Calculated properties

* CaCo2Ge2 (I4/mmm): GGA-PBEsol density 6.441 g/cm³, mean distance to the nearest neighbour 2.458 Å, lattice constant a 3.912 Å, lattice constant c 10.21 Å, mean distance from the Ca site to its 22 nearest neighbours 3.341 Å; vs measured: a = 4, c = 10.33 Å
* HfIrCoIn (Imm2): r²SCAN net moment 0.26 μB/atom